First-principles data

ordered Hf0.8Ti0.2S1.2Se0.8 in P3m1, #156, +1% strain along the [1-100] axis, no transverse cell relaxation by r²SCAN+D3(BJ) → theoretical smallest direct gap 0.503 eV
Al2SrO4 in Fd-3m, #227 by hybrid DFT (HSE06) → theoretical smallest direct gap 5.439 eV, hole mass (harmonic mean over directions) 1.911 m_e [experiment: Al2SrO4 (P21): optical gap 6.5 eV (onset of fundamental absorption in VUV spectra)]
TiSn2O4 in P-3m1, #164 by CAM-B3LYP → theoretical smallest direct gap 5.690 eV, shear modulus (Hill average) 24.16 GPa, Young's modulus (Hill average) 65.61 GPa, elastic constant C11 86.70 GPa, elastic constant C12 56.68 GPa, elastic constant C13 65.91 GPa [experiment: TiSn2O4 (P42/mbc): band gap 1.5 eV (powder, surface photovoltage spectroscopy)]
LaH2I in R-3m, #166 by HISS → theoretical smallest direct gap 3.840 eV